First-principles data

crystal	space group	system	theory	remark	result	observed
cubic FeLaO3	-	-	GGA-PBE	-	volume 11.6 Å³ per atom	FeLaO3 (Pnma): volume 12.14 Å³/atom (275 K, diffraction)
tetragonal Sc4YN5	I4/mmm, no. 139	-	PET-OMat-S (machine-learned potential)	-	shear modulus (Hill average) 140.3 GPa; Young's modulus (Hill average) 334.6 GPa; elastic constant C11 372.6 GPa; elastic constant C12 76.40 GPa; elastic constant C13 93.47 GPa; elastic constant C33 362.2 GPa	-
NaCd3	Pm-3m	-	PET-MAD-S 1.6 (machine-learned potential)	without LO-TO splitting	top optical phonon 185 cm⁻¹	-
trigonal Zn2MgO3	P3m1, no. 156	-	PET-OMat-S (machine-learned potential)	-	volume 12.3 Å³ per atom	-
hexagonal GeMn4O7	P63, no. 173	-	r²SCAN	-	largest spin moment on one atom 4.490 μB	-
orthorhombic Sc2Ag2TeSe3	Fmm2, no. 42	at the lattice parameters of Ag2In2TeSe3	r²SCAN	-	bulk modulus 45 GPa	-
rhombohedral WSnNa2O6	R-3, no. 148	-	GGA-PBEsol	-	energy of formation -2.02 eV per atom	-
hexagonal NbTaN2	P-6m2, no. 187	-	GGA-PBE	without LO-TO splitting	top optical phonon 603 cm⁻¹	-